DFT results

Measurements on PbPd3 (Pm-3m) find a volume of 16.16 Å³/atom (diffraction). r2SCAN+rVV10 predicts that cubic PbPd3 (Pm-3m) has an atomic volume of 17 Å3/atom.

DFT-r2SCAN predicts that Rb3W2Mo4As6 (I4/mmm) has an atomic volume of 23 Å3/atom.

r2SCAN+rVV10 gives orthorhombic Cl3Rb5Te (Cmcm) an atomic volume of 39 Å3/atom.

DFT-r2SCAN predicts that orthorhombic K2S4Zn3 (Ibam) has an atomic volume of 23 Å3/atom.

HSE06+D3 predicts that hexagonal BiK2Li (P6_3/mmc) has an atomic volume of 33 Å3/atom.

DFT-r2SCAN gives HfZrSn (I4/mmm) an atomic volume of 23 Å3/atom.

HSE06+D3 predicts that hexagonal ScSe2Tl (P6_3/mmc) has an atomic volume of 25 Å3/atom.

DFT-r2SCAN predicts that tetragonal O4RhTa (I4_1md) has an atomic volume of 11 Å3/atom.

DFT-r2SCAN gives orthorhombic B6Dy2Ni3 (Cmmm) an atomic volume of 10 Å3/atom.

When BaMg2Ge2 (I4/mmm) is measured, the volume is 24.71 Å³/atom (diffraction). DFT-r2SCAN predicts that BaMg2Ge2 (I4/mmm) has an atomic volume of 25 Å3/atom.

r2SCAN+rVV10 predicts that rhombohedral titanium monobromide (R-3m) has an atomic volume of 21 Å3/atom.

DFT-r2SCAN predicts that orthorhombic CsGaH2 (Pnma) has an atomic volume of 22 Å3/atom.

As measured, LaB6 (Pm-3m) has a volume of 10.26 Å³/atom (diffraction). DFT-r2SCAN predicts that LaB6 (Pm-3m) has an atomic volume of 10 Å3/atom.

DFT-PBE gives rhombohedral As5CsPa2Sc2 (R-3m) an atomic volume of 26 Å3/atom.

DFT-r2SCAN predicts that monoclinic CMoY (C2/m) has an atomic volume of 16 Å3/atom.

r2SCAN+rVV10 predicts that tetragonal AgTe2Y (P-42_1m) has an atomic volume of 29 Å3/atom.